Simulation summary

According to DFT (LDA), trigonal ordered HgGa0.5Al0.5O2 (space group P-3m1) has a computed band gap of 0.00 eV.
At the hybrid DFT (HSE06) level, ScGaAlN3 (space group Imm2) shows a computed band gap of 2.95 eV.
According to rev-vdW-DF2, trigonal MoSSe (space group P3m1) has a theoretical density of 6.069 g/cm3, a ⟨d_NN⟩ of 2.468 Å, a unit-cell parameter a of 3.226 Å, a lattice constant c of 6.284 Å and an average distance from the Mo site to its 6 nearest neighbors of 2.494 Å.
At the DFT (PBEsol) level, orthorhombic La-123 (+1% uniaxial strain along [001]) shows a unit-cell parameter a of 3.845 Å, a lattice parameter b of 3.902 Å, a lattice constant c of 11.79 Å, a theoretical density of 6.723 g/cm3, a ⟨d_NN⟩ of 2.094 Å and a distance from lanthanum to the closest atom in its first coordination shell of 2.488 Å. Experiment gives Ba2LaCu3O7 (Pmmm) a = 3.897, b = 3.934, c = 11.791 Å (X-ray powder diffraction, on the paper's own axes).
According to PET-OMat-S (machine-learned potential), hexagonal NbRuN2Br2 (space group P-6m2) (remark: doubtful: it relaxed to a cell whose proportions differ from the given one's by over 8%) has a mean atomic volume of 18.7 A^3/atom.
At the DFT (PBEsol) level, IrNiGeSi (space group Pmc21) (+1.2% uniaxial strain along [001]) shows an average DOS within approximately ±0.2 eV of the Fermi level of 0.343 states/eV per atom and a uniaxial normal stress (compression negative) of 2.201 GPa.
At the PBE+D3(BJ) level, W4S5Te3 (space group Pm) (at 1 GPa) shows a mean atomic volume of 19.5 A^3/atom.
According to DFT (r2SCAN), Hf2S3Se (space group P3m1) (remark: doubtful: it includes the strain energy of another functional's geometry) has a formation energy of -1.75 eV per atom.
At the PET-OMat-S+D3(BJ) (machine-learned potential) level, monoclinic YSc2GaN4 (space group Cm) (at 12 GPa) shows a mean atomic volume of 11.0 A^3/atom.
At the PET-MAD-S 1.6 (machine-learned potential) level, trigonal TaSiC2 (space group P3m1) shows a stiffness matrix element C44 of 71.76 GPa, a Poisson's ratio (Voigt–Reuss–Hill average) of 0.303, a longitudinal sound speed in the polycrystalline material of 6.543 km s⁻¹, a transverse sound velocity v_t of the polycrystalline aggregate of 3.476 km s⁻¹ and a Θ_D (elastic) of 500.9 K.
According to PET-OMAD-S (machine-learned potential), orthorhombic YSc6InN8 (space group Cmmm) has a Voigt–Reuss–Hill shear modulus of 136.1 GPa and a VRH-averaged elastic modulus E of 330.4 GPa.
At the rev-vdW-DF2 level, SnMoS2Se2 (space group P3m1) (remark: doubtful) shows an average DOS within approximately ±0.2 eV of the Fermi level of 0.239 states/eV per atom.
According to PET-OMat-S (machine-learned potential), monoclinic HfWO5 (space group Pm) has a mean atomic volume of 14.3 A^3/atom.
At the hybrid DFT (HSE06) level, an ultrathin sheet of ordered Mg0.5Cd0.5Cl2 (on the lattice of MgZnCl4) shows an ionization potential of 8.69 eV.
At the DFT (PBEsol) level, an ultrathin sheet of SnSe (tin selenide) (-1% biaxial strain in its plane) shows a strain energy per atom of 2.489 meV/atom and a mean in-plane 2D stress (positive = tensile) of -0.887 N/m.
At the RPBE level, trigonal WTaS4 (space group P-3m1) (remark: doubtful: it includes the strain energy of another functional's geometry) shows a formation energy of -0.80 eV per atom.
At the PET-OMAD-S (machine-learned potential) level, VMoN2 (space group P-6m2) shows a mean atomic volume of 9.1 A^3/atom.
According to PET-OMat-S (machine-learned potential), In2GaBSb4 (space group R3m) has a bulk modulus K of 45 GPa.
According to SevenNet-0+D3(BJ) (machine-learned potential), monoclinic LuGaAl2O6 (space group C2/m) has a formation energy of -2.93 eV per atom.
At the DFT (LDA) level, tetragonal AlBN2 (space group P-4m2) (-1.2% biaxial strain in the (001) plane) shows a mean atomic volume of 7.8 A^3/atom.
At the rev-vdW-DF2 level, tetragonal CaSnO2 (space group P4mm) shows a computed band gap of 1.49 eV.
At the r2SCAN+rVV10 level, cubic cadmium selenide (space group F-43m) (+2% biaxial strain in the (001) plane, other dimensions held) shows a directionally averaged hole effective mass (harmonic mean) of 0.212 m0, a strain energy per atom of 7.473 meV/atom and a mean in-plane stress σ_∥ (positive = tensile) of 2.080 GPa. Measurements on unstrained CdSe (P63mc) find a hole mass of 0.6 m_e.
At the SevenNet-l3i5+D3(BJ) (machine-learned potential) level, monoclinic Sc3In2AlN6 (space group Cm) shows a mean atomic volume of 11.4 A^3/atom.
At the LDA (VWN) level, omega-titanium shows an average band velocity magnitude at E_F of 2.351 10⁵ m/s.